InB7N6P2 (Cm), at 1.5 GPa; PBE+D4; density of states N(E) averaged over approximately E_F ± 0.4 eV: 0.099 states/eV per atom
FeMo2 (P-3m1), P-3m1 chemical order, 67% hetero-pairs; PBEsol; density of states N(E) averaged over approximately E_F ± 0.4 eV: 0.958 states/eV per atom; electron spin polarization in an energy window around E_F: 24.13 %; largest atomic spin magnetic moment: 1.916 μB; relative energy taking the P-3m1 atomic ordering with 50% unlike-species pairs as zero: 14.25 meV per atom
MgCdW2O6 (Pmn21); PBEsol; density of states N(E) averaged over approximately E_F ± 0.4 eV: 0.363 states/eV per atom
TeSe (I4/mmm); PBEsol; density of states N(E) averaged over approximately E_F ± 0.4 eV: 0.567 states/eV per atom
Fe7Sn4 (P-6m2); PBE; density of states N(E) averaged over approximately E_F ± 0.4 eV: 0.880 states/eV per atom; electron spin polarization in an energy window around E_F: -48.74 %; largest atomic spin magnetic moment: 2.517 μB
In2NAs (P3m1), (0001) biaxial strain, ε = -1.5%; PBE; density of states N(E) averaged over approximately E_F ± 0.4 eV: 0.167 states/eV per atom; strain energy: 3.944 meV per atom; avg. in-plane stress (+ = tension): -1.781 GPa
W3ZrS4Se4 (P-6m2); optB88-vdW; density of states N(E) averaged over approximately E_F ± 0.4 eV: 0.211 states/eV per atom
TaCo (Pm-3m); WC; density of states N(E) averaged over approximately E_F ± 0.4 eV: 1.071 states/eV per atom; largest atomic spin magnetic moment: 1.062 μB
Ti2HfO5 (Cm), (001) biaxial strain, ε = +2.4%; GFN1-xTB (tight binding); density of states N(E) averaged over approximately E_F ± 0.4 eV: 0.963 states/eV per atom; strain energy: 8.357 meV per atom; avg. in-plane stress (+ = tension): 4.152 GPa
Ga2InB3As6 (P3m1); PBE+D2; density of states N(E) averaged over approximately E_F ± 0.4 eV: 0.392 states/eV per atom
ZrFe6Ge6 (P6/mmm), +2.4% biaxial strain in the (11-20) plane; PBEsol; density of states N(E) averaged over approximately E_F ± 0.4 eV: 0.958 states/eV per atom; electron spin polarization in an energy window around E_F: -30.64 %; largest atomic spin magnetic moment: 1.605 μB; strain energy: 14.41 meV per atom; avg. in-plane stress (+ = tension): 6.679 GPa; vs lab value: unstrained ZrFe6Ge6 (P6/mmm): ordered moment 1.96 μB (for Fe, 2 K, powder neutron diffraction)
RuRh2Ni3Al6 (Pmm2); r2SCAN; density of states N(E) averaged over approximately E_F ± 0.4 eV: 0.400 states/eV per atom
SnGeSi4P8 (Pm); PBE; density of states N(E) averaged over approximately E_F ± 0.4 eV: 0.167 states/eV per atom
Ti2TaWAl8 (Imm2), -0.75% uniaxial strain parallel to [100]; PBEsol; density of states N(E) averaged over approximately E_F ± 0.4 eV: 0.491 states/eV per atom; strain energy: 0.450 meV per atom; longitudinal stress in uniaxial tension (+) or compression (−): -1.171 GPa
ordered Y5Ge1.5Si1.5 (P-62m), -2.25% uniaxial strain parallel to [0001]; PBE (remark: doubtful: the average over energy may be far from the value at the Fermi level itself, and can even change the other way); density of states N(E) averaged over approximately E_F ± 0.4 eV: 0.666 states/eV per atom
NbMo3S8 (Imm2), -0.8% uniaxial strain parallel to [100]; LDA (remark: doubtful); density of states N(E) averaged over approximately E_F ± 0.4 eV: 0.241 states/eV per atom
MnCoGa2 (I4/mmm), -2.25% uniaxial strain along [001]; PBE; density of states N(E) averaged over approximately E_F ± 0.4 eV: 0.692 states/eV per atom; largest atomic spin magnetic moment: 2.615 μB
ordered Hf0.25Zr0.5Ti0.25Si2 (Cm); PBE; density of states N(E) averaged over approximately E_F ± 0.4 eV: 0.267 states/eV per atom
YSc2N3 (P-3m1), (0001) biaxial strain, ε = +1%; PBE; density of states N(E) averaged over approximately E_F ± 0.4 eV: 0.037 states/eV per atom
ordered Ta0.5Nb0.5N (Imm2); PBEsol; density of states N(E) averaged over approximately E_F ± 0.4 eV: 0.093 states/eV per atom; energy difference ΔE with respect to the Pmm2 ordered configuration: 1.540 meV per atom
TaWMo2Se8 (Pmm2), [100], [001] shear strain component = +2.25%; r2SCAN+rVV10 (remark: doubtful); density of states N(E) averaged over approximately E_F ± 0.4 eV: 0.257 states/eV per atom
GeBiGa3Te7 (P3m1), (0001) biaxial strain, ε = -0.75%; PBEsol (remark: doubtful: the average over energy may be far from the value at the Fermi level itself, and can even change the other way); density of states N(E) averaged over approximately E_F ± 0.4 eV: 0.334 states/eV per atom
NbW3Se6Te2 (Pm), -0.8% uniaxial strain parallel to [010]; optB88-vdW (remark: doubtful); density of states N(E) averaged over approximately E_F ± 0.4 eV: 0.280 states/eV per atom
Nb2ZrMoO8 (Pmm2), ε = +3% along [010], all other strain components zero; PBEsol; density of states N(E) averaged over approximately E_F ± 0.4 eV: 0.804 states/eV per atom; longitudinal stress in uniaxial tension (+) or compression (−): 11.33 GPa
ordered NbSnS2.5Se1.5 (Cm); rev-vdW-DF2 (remark: doubtful: the average over energy may be far from the value at the Fermi level itself, and can even change the other way); density of states N(E) averaged over approximately E_F ± 0.4 eV: 0.367 states/eV per atom
TiNb5W2C4 (Pm); PBEsol; density of states N(E) averaged over approximately E_F ± 0.4 eV: 0.431 states/eV per atom
Hf3Mo3C2N4 (P3m1); revPBE; density of states N(E) averaged over approximately E_F ± 0.4 eV: 0.400 states/eV per atom
PdNi6CuIn4 (Pmm2); PBEsol; density of states N(E) averaged over approximately E_F ± 0.4 eV: 0.726 states/eV per atom
PdPt3Ni4Si8 (Pm); LDA; density of states N(E) averaged over approximately E_F ± 0.4 eV: 0.282 states/eV per atom
CrFePtPd (Pmm2), [001], [010] shear strain component = +2.25%; PBEsol; density of states N(E) averaged over approximately E_F ± 0.4 eV: 0.951 states/eV per atom; largest atomic spin magnetic moment: 2.813 μB; strain energy: 2.995 meV per atom; tangential stress: 3.160 GPa
RhCu3Al8 (C2), (001) biaxial strain, ε = +2.4%; LDA; density of states N(E) averaged over approximately E_F ± 0.4 eV: 0.357 states/eV per atom; strain energy: 6.066 meV per atom; avg. in-plane stress (+ = tension): 2.708 GPa
In2Ga (Fmmm), Fmmm-ordered; LAK; density of states N(E) averaged over approximately E_F ± 0.4 eV: 0.400 states/eV per atom